With a search for surface states (r2SCAN+rVV10), we obtain for AgIn2AsTe2 (space group I-4m2) (remark: a narrow gap among heavy atoms, without spin-orbit coupling) a theoretical semilocal surface band gap of 0.11 eV. Calculations on Ca6ZnHf(BO3)6 (space group R-3) (non-spin-polarized) with r2SCAN yield a formation energy of -2.99 eV/atom. With r2SCAN, we obtain for orthorhombic lanthanum titanium trioxide (space group Pnma) a formation energy of -3.52 eV/atom. Calculations on CaSc7Hf16N16 (space group Fmmm) with r2SCAN yield a shear modulus of 106 GPa and a Young's modulus of 263 GPa. With RPBE, we obtain for Cd2InBi5 (11-2) (space group Cm) a surface energy of 0.17 J/m2. Calculations on ditin trioxide (0001) (space group R-3) with r2SCAN+rVV10 yield a semilocal electron affinity of 2.69 eV and a semilocal ionisation energy of 5.42 eV. Calculations on zeta-Cu10Sn3 (space group P63/m) with r2SCAN+rVV10 yield a theoretical band gap of 0.00 eV. Calculations on ErPdSn (space group P-62m) with r2SCAN yield a formation energy of -0.99 eV/atom. Calculations on the (210) surface of Ta5Sb4 (space group I4/m) with r2SCAN (remark: perhaps lowered by a distortion) yield a surface energy of 0.98 J/m2. As measured, SnSe0.75S0.25 (alloy, Pnma) has a band gap of 0.94 eV (300 K). Calculations on ordered SnSe0.75S0.25 (space group Pmn21) with HSE06 yield a theoretical least direct gap of 1.17 eV, a theoretical band gap with spin-orbit coupling of 0.97 eV, a density of 5.38 g/cm³ and an energy above competing phases of 45 meV/atom. With r2SCAN, we obtain for AlB2-type yttrium diboride a lowest optical vibration at Γ of 351 cm⁻¹ and a highest vibration at Γ, without the longitudinal shift of 601 cm⁻¹. With r2SCAN+rVV10, we obtain for vanadium hemicarbide (01-11) (space group P-3m1) a surface energy of 2.95 J/m2.